compound & symmetry & case & method & remark & result & experiment \\
\hline
Mg$_{2}$NiAl & P6$_{3}$/mmc & - & MACE-MPA-0 (machine-learned potential) & - & compression modulus 72 GPa & - \\
BaAgSb & P6$_{3}$/mmc & - & HSE06 hybrid DFT & - & volume per atom 31.9 Å3/atom & volume = 30.99 Å³/atom (diffraction) \\
ω-Ti & - & - & WC & - & electronic DOS in a window of about ±0.4 eV centered on the Fermi energy 1.190 states/eV per atom & - \\
MoWV$_{8}$ & P4/m & 1:1 superlattice & MACE-MPA-0 (machine-learned potential) & - & compression modulus 207 GPa & - \\
VCrB2 & Amm2 & 3 + 3 superlattice & BEEF-vdW & doubtful: it includes the strain energy of another functional's geometry & E$_{form}$ -0.68 eV per atom & - \\
Sc$_{4}$Ir$_{2}$CoNi & R$\bar{3}$m & 2:2 superlattice & MACE-MPA-0 (machine-learned potential) & - & volume per atom 16.4 Å3/atom & - \\
CaLaTeSe & P4/mmm & 3:3 superlattice & DFT (PBEsol) & - & electronic DOS in a window of about ±0.4 eV centered on the Fermi energy 0.400 states/eV per atom & - \\
VSnO$_{4}$ & P$\bar{4}$2$_{1}$m & 2:2 superlattice & LAK & doubtful: it includes the strain energy of another functional's geometry & E$_{form}$ -2.35 eV per atom & - \\
RuWO$_{4}$ & Cmmm & 1:1 superlattice & r2SCAN meta-GGA & - & compression modulus 267 GPa & - \\
CaMgSbH & P-6m2 & - & PET-MAD-S 1.6 (machine-learned potential) & - & Debye characteristic temperature from elastic data 268.1 K & - \\
Cr$_{2}$Ir$_{2}$CoNi & P$\bar{1}$ & 2:2 superlattice & DFT (PBEsol) & - & electronic DOS in a window of about ±0.4 eV centered on the Fermi energy 0.936 states/eV per atom & - \\
BaSSeSr2Te & P1 & superlattice period 1 + 1 & HSE06 hybrid DFT & - & volume per atom 33.9 Å3/atom & - \\
Pt$_{4}$NiCu$_{3}$ & P4/mmm & - & DFT (PBEsol) & - & magnetic moment per atom 0.19 μB per atom & - \\
Sr$_{2}$FeCuO$_{4}$ & C2/m & 2:2 superlattice & r2SCAN meta-GGA & not the ground state & volume per atom 15.0 Å3/atom & - \\
TiS & P63/mmc & - & N12 & - & volume per atom 13.9 Å3/atom & volume = 15.18 Å³/atom (diffraction) \\
Ba2CaMgPb2 & Pmc21 & 1 + 1 superlattice & DFT (PBEsol) & - & volume per atom 34.9 Å3/atom & - \\